Computed values

Task: estimate the r2SCAN result for KAlF₄ (potassium aluminum tetrafluoride) [#63] (remark: without LO-TO splitting).
Answer: highest Γ-point phonon frequency 693 1/cm

Task: estimate the r2SCAN result for Zn₂ScNbO₆ [#146] (remark: without LO-TO splitting).
Answer: highest Γ-point phonon frequency 771 1/cm

Q: What does r2SCAN give for V2O5 [P1] (remark: without LO-TO splitting)?
A: The highest Γ-point phonon frequency is 1081 1/cm.
Experiment gives V2O5 (Pmmn) a highest zone-centre phonon of 992 cm⁻¹ (Raman spectroscopy).

Task: estimate the r²SCAN+rVV10 result for InOBr (indium oxide bromide) [#59] (remark: without LO-TO splitting).
Answer: highest Γ-point phonon frequency 631 1/cm

Task: estimate the r²SCAN+rVV10 result for BaTi2O5 [C2/m] (remark: without LO-TO splitting).
Answer: highest Γ-point phonon frequency 889 1/cm
Measurements on BaTi2O5 (C2) find a highest zone-centre phonon of 881.5 cm⁻¹ (confocal Raman).

Task: estimate the r2SCAN result for Cs6W2MoO12 [Fddd] (remark: without LO-TO splitting).
Answer: highest Γ-point phonon frequency 933 1/cm

Q: What does r²SCAN+rVV10 give for CsNaHfF₆ [#186] (remark: without LO-TO splitting)?
A: The highest Γ-point phonon frequency is 606 1/cm.

Task: estimate the r2SCAN result for NaAgI₂ [#31] (remark: without LO-TO splitting).
Answer: highest Γ-point phonon frequency 161 1/cm

Q: What does r²SCAN+rVV10 give for LaBi₃S₆ [#26] (remark: without LO-TO splitting)?
A: The highest Γ-point phonon frequency is 304 1/cm.

Task: estimate the HSE06 result for Mg(IO₃)₂ (magnesium iodate) [#4] (remark: without LO-TO splitting).
Answer: highest Γ-point phonon frequency 878 1/cm

Task: estimate the PBEsol result for Sr(SCN)₂ (strontium thiocyanate) [#58] (remark: without LO-TO splitting).
Answer: highest Γ-point phonon frequency 2105 1/cm

Task: estimate the r2SCAN result for NaN₅ (sodium pentazolate) [#38] (remark: without LO-TO splitting).
Answer: highest Γ-point phonon frequency 1271 1/cm

Q: What does r²SCAN+rVV10 give for RbBr₃ (rubidium tribromide) [#10] (remark: without LO-TO splitting)?
A: The highest Γ-point phonon frequency is 212 1/cm.

Q: What does r2SCAN give for HgIn2O4 [Fd-3m] (remark: without LO-TO splitting)?
A: The highest Γ-point phonon frequency is 585 1/cm.

Q: What does r2SCAN give for MgZnO₂ [#33] (remark: without LO-TO splitting)?
A: The highest Γ-point phonon frequency is 578 1/cm.

Task: estimate the r2SCAN result for Tm₃ScTe₆ [#12] (remark: without LO-TO splitting).
Answer: highest Γ-point phonon frequency 186 1/cm

Task: estimate the r²SCAN+rVV10 result for NaLi₂TlCl₆ [#12] (remark: without LO-TO splitting).
Answer: highest Γ-point phonon frequency 314 1/cm

Task: estimate the HSE06 result for PON (phosphoryl nitride) [#33] (remark: without LO-TO splitting).
Answer: highest Γ-point phonon frequency 1436 1/cm

Q: What does r2SCAN give for CaPb₂F₆ [#164] (remark: without LO-TO splitting)?
A: The highest Γ-point phonon frequency is 372 1/cm.

Q: What does HSE06 give for CaCuP [#194] (remark: without LO-TO splitting)?
A: The highest Γ-point phonon frequency is 293 1/cm.

Q: What does r2SCAN give for AgPbScS₃ [#44] (remark: without LO-TO splitting)?
A: The highest Γ-point phonon frequency is 280 1/cm.

Task: estimate the r²SCAN+rVV10 result for LiAl₂Se₃I [#8] (remark: without LO-TO splitting).
Answer: highest Γ-point phonon frequency 419 1/cm

Task: estimate the r2SCAN result for NaAlF₄ (sodium aluminum tetrafluoride) [#166] (remark: without LO-TO splitting).
Answer: highest Γ-point phonon frequency 697 1/cm

Task: estimate the r2SCAN result for Sc₂TiO₅ [#63] (remark: without LO-TO splitting).
Answer: highest Γ-point phonon frequency 780 1/cm

Task: estimate the r2SCAN result for Rb4WRe2O12 [C2] (remark: without LO-TO splitting).
Answer: highest Γ-point phonon frequency 1004 1/cm

Task: estimate the r²SCAN+rVV10 result for KNaAl₂S₄ [#82] (remark: without LO-TO splitting).
Answer: highest Γ-point phonon frequency 460 1/cm

Q: What does r2SCAN give for Sr₂CaF₆ [#71] (remark: without LO-TO splitting)?
A: The highest Γ-point phonon frequency is 352 1/cm.

Task: estimate the r2SCAN result for RbAu(IO₃)₄ [#1] (remark: without LO-TO splitting).
Answer: highest Γ-point phonon frequency 826 1/cm

Q: What does r2SCAN give for Na₂Al₂O(BO₃)₂ [#5] (remark: without LO-TO splitting)?
A: The highest Γ-point phonon frequency is 1291 1/cm.

Q: What does r2SCAN give for TaVO₅ [#9] (remark: without LO-TO splitting)?
A: The highest Γ-point phonon frequency is 1024 1/cm.

Q: What does PBEsol give for beta-PbO [Pbcm] (remark: without LO-TO splitting)?
A: The highest Γ-point phonon frequency is 424 1/cm.

Q: What does r2SCAN give for Ag₂AlBS₄ [#82] (remark: without LO-TO splitting)?
A: The highest Γ-point phonon frequency is 603 1/cm.